Calculated properties

At the DFT (r2SCAN) level, IrZr$_{2}$ (Fd$\bar{3}$m) shows a bulk modulus K of 145 GPa.
At the DFT (r2SCAN) level, Hf$_{3}$Ni$_{2}$Si$_{3}$ (Cmcm) shows a magnetic moment of 0.00 Bohr magnetons per atom.
At the rev-vdW-DF2 level, a PtTe$_{2}$(0001) slab (P$\bar{3}$m1) shows a work function Φ of 4.63 eV. In the lab, PtTe2 (1T, P-3m1) shows a work function of 4.65 eV (single crystal, (001) face, ultraviolet photoelectron spectroscopy).
At the DFT (r2SCAN) level, CaGa$_{2}$Ni$_{4}$ (P4$_{2}$/mnm) shows a formation energy per atom of -0.34 eV/atom.